Crystal, Space group, Case, measured, Theory, Result
Mn₃Ga₂Al, "Cmmm, No. 65", -, -, PET-OMat-S (machine-learned potential), lowest optical-branch frequency at the BZ center (negative for an imaginary mode) 148.0 cm⁻¹
PdPt5Ag2, Immm, -1.6% uniaxial strain along [001], -, r2SCAN+SOC, electronic DOS in a window of about ±0.2 eV centered on the Fermi energy 0.862 states/eV per atom
HfTi₂Zn₃, "P3̄m1, No. 164", -, -, HSE06 hybrid DFT, electronic DOS in a window of about ±0.2 eV centered on the Fermi energy 0.247 states/eV per atom
silicon phosphide, "P3̄m1, No. 164", +1% biaxial strain in the (0001) plane, unstrained SiP (Cmc21): band gap 1.71 eV, TASK, theoretical bandgap energy 0.98 eV
LaZn₂Ga₃, "P6/mmm, No. 191", -, -, LAK, average volume per atom 19.8 Å³/atom
stannite Cu2HgSiTe4, I-42m, -, -, PET-OMat-S (machine-learned potential), average volume per atom 28.7 Å³/atom
Hf₂ZrS₂Te₂Se₂, "C2/m, No. 12", -, -, rMS-RPBEl, electronic DOS in a window of about ±0.4 eV centered on the Fermi energy 0.167 states/eV per atom
Ti2Zr2N3, C2/m, -, -, HISS, theoretical bandgap energy 0.00 eV